DFT results

formula; space group; case; experimental value; functional; remark; result
MgZnBiI; P3m1; -; -; SevenNet-0 (machine-learned potential); doubtful: it relaxed to a cell whose proportions differ from the given one's by over 8%; "C44 9.10 GPa; νH 0.396"
Hg3SSe2; I-4m2; with the lattice vectors of Cd3SSe2; -; PBEsol; -; "C44 19.95 GPa; νH 0.401; polycrystalline longitudinal elastic wave velocity vl 3.138 km/s; aggregate shear-wave velocity VS 1.276 km/s; Debye temperature (elastic) 143.3 K"
HfTaNbC3; P3m1; -; -; MACE-MPA-0 (machine-learned potential); -; C44 229.1 GPa
ordered GaTe0.5Se0.5; R3m; -; -; MACE-MPA-0+D3(BJ) (machine-learned potential); -; "C44 12.85 GPa; νH 0.259"
elemental chromium (Cr); Im-3m; -; C44 99 GPa (bcc, 298 K), Poisson's ratio 0.21 (isotropic), longitudinal speed of sound 6.65 km/s (polycrystal, 293 K), transverse speed of sound 4005 m/s (293 K), Debye temperature 630 K (low-temperature value); LDA; doubtful; "C44 102.1 GPa; νH 0.313; polycrystalline longitudinal elastic wave velocity vl 7.859 km/s; aggregate shear-wave velocity VS 4.103 km/s; Debye temperature (elastic) 617.9 K"
NbMo5N6; P-3m1; -; -; PET-OMat-S (machine-learned potential); -; C44 265.9 GPa
W; Im-3m; -; "C44 151 GPa (bcc, single crystal, 298 K), plasma energy 6.2 eV (295 K, Drude fit), Poisson's ratio 0.27 (polycrystal, 298 K), longitudinal speed of sound 5.41 km/s (bulk (plate) velocity, drawn), transverse speed of sound 2879 m/s (bcc, polycrystal); W (Im-3m): product of resistivity and mean free path 10.1 10⁻¹⁶ Ω m² (film, by Fuchs' model, Fuchs-Sondheimer fit of resistivity against thickness)"; PBEsol; -; "C44 152.1 GPa; direction-averaged Drude plasma frequency 7.750 eV; orientation-averaged ρλ product 7.964 10⁻¹⁶ Ω m²; νH 0.293; polycrystalline longitudinal elastic wave velocity vl 5.255 km/s; aggregate shear-wave velocity VS 2.844 km/s"
Ir3Ag3Sb2; P4mm; -; -; MACE-MPA-0 (machine-learned potential); -; C44 23.11 GPa